LiTlBa2Mg4W2O8(PO4)4 (C2), (001) surface by band alignment in G0W0 (on r2SCAN's bands) => IP (G0W0) 11.07 eV, one-shot GW electron affinity at the most stable facet 6.25 eV
Hf5Ge2Si3O20 (I-4, #82) by r²SCAN => V/N 10.0 Å³ per atom
ZnIn2SnN4 (I-42m) by r2SCAN+rVV10 => bulk modulus B 148 GPa
Ra2TeO5 (Pnma) by GGA-PBEsol => shear modulus G 45 GPa, Young's modulus 113 GPa
Cs2LiCuTe2 (Ibam), (010) surface by HSE06, as a correction to r2SCAN+rVV10 => HSE06 ionization potential 2.09 eV, HSE06 electron affinity of the most stable surface -0.03 eV
Ca3Pt4Ge13 (Pm-3n), (211) surface by r²SCAN (remark: perhaps lowered by a distortion) => specific surface energy 0.76 J m⁻²
Ba3LaAl8 (Pmma) by r²SCAN (remark: the magnetic order is undecided) => maximum atomic magnetic moment μ_max 0.23 Bohr magnetons, volume magnetization μ0M 0.03 T, magnitude of the spin polarization at the Fermi level 37 %
InGa3Te4 (P21/c, #14) by r2SCAN+rVV10 => V/N 31.7 Å³ per atom
BaAl2C2 (P-3m1, #164), (01-11)-oriented surface by r²SCAN => ionization energy 2.00 eV
titanium arsenide (P63/mmc, #194), O interstitial by r²SCAN => O binding energy (one added atom) 1.25 eV, relaxation volume of one O interstitial 8.5 Å^3, change in total magnetic moment of the cell on adding one O atom 1.37 Bohr magnetons
ThScBi (I4/mmm, #139), (110)-oriented surface by r2SCAN+rVV10 => specific surface energy 1.22 J m⁻²
KSbO2 (C2/c, #15) by r²SCAN => V/N 18.8 Å³ per atom
Hf4Ta4C7 (R3m, #160), no spin by r²SCAN => ΔEf -0.89 eV/atom
Sc4Zr2Cu8Be12Zn3 (C2/m, #12) by r²SCAN => V/N 12.4 Å³ per atom
LiMgInTe3 (C2221, #20) by HSE06+D3 => V/N 31.2 Å³ per atom
Nb10ZnAl4 (P2/m, #10) by r²SCAN => V/N 17.0 Å³ per atom
ZnAl2GeN4 (Pmn21, #31) by r²SCAN => ρ_calc 4.73 g/cm3, ΔE vs. competing phases -3 meV per atom, E_coh 4.94 eV/atom
InTa3S6 (R32, #155) by r2SCAN+rVV10 => V/N 20.8 Å³ per atom
InGa3Sb3As (P63mc) by the study of doping limits (r2SCAN+rVV10, against HSE06's band edges) => EF − EV at the p-type doping limit -0.86 eV, n-type doping limit below the CBM -0.57 eV
Cs2Ge2SiO7 (Pmn21, #31), (211)-oriented surface by r2SCAN+rVV10 (remark: perhaps lowered by a distortion) => specific surface energy 0.77 J m⁻²
Nb4GaC3 (P63/mmc, #194) by r²SCAN => bulk modulus B 231 GPa
iron trialuminide (P42/mnm, #136), H interstitial by r²SCAN (remark: may include the filling of a band) => H binding energy (one added atom) -0.19 eV
hcp magnesium (P63/mmc, #194) by r2SCAN+rVV10 => V/N 22.3 Å³ per atom [measured: volume 23.79 Å³/atom (diffraction)]
CuAl2PN4 (I-42m, #121), (102)-oriented surface by r2SCAN+rVV10 => specific surface energy 2.67 J m⁻²